Computed values

When α-CaAlF5 in C2/c (+4.5% shear strain between [001] and [010]) is calculated with PBE, the strain energy per atom is 4.640 meV atom⁻¹ and the shear component of the stress tensor is 2.417 GPa.
When WC-type TaC (at 3 GPa) is calculated with PBE, the cell volume per atom is 12 Å3/atom. Experimentally, TaC (Fm-3m) at ambient pressure has a volume of 11.04 Å³/atom (diffraction).